Within HSE06, cubic Al$_{7}$GaLa$_{8}$O$_{24}$ in Pm$\bar{3}$m is found to have a calculated band gap of 4.8 eV. Within r2SCANh, monoclinic ScGeTe$_{3}$ in P2$_{1}$/m is found to have a calculated band gap of 0.0 eV. orthorhombic MnAlGe (manganese aluminum germanide) in Imm2 was studied in HSE06, where its calculated band gap equals 0.0 eV. In experiments on MnAlGe (P4/nmm), the band gap is 0 eV (metallic, no gap). Within HSE06+D3, hexagonal SnLiN in P6$_{3}$mc is found to have a calculated band gap of 1.2 eV.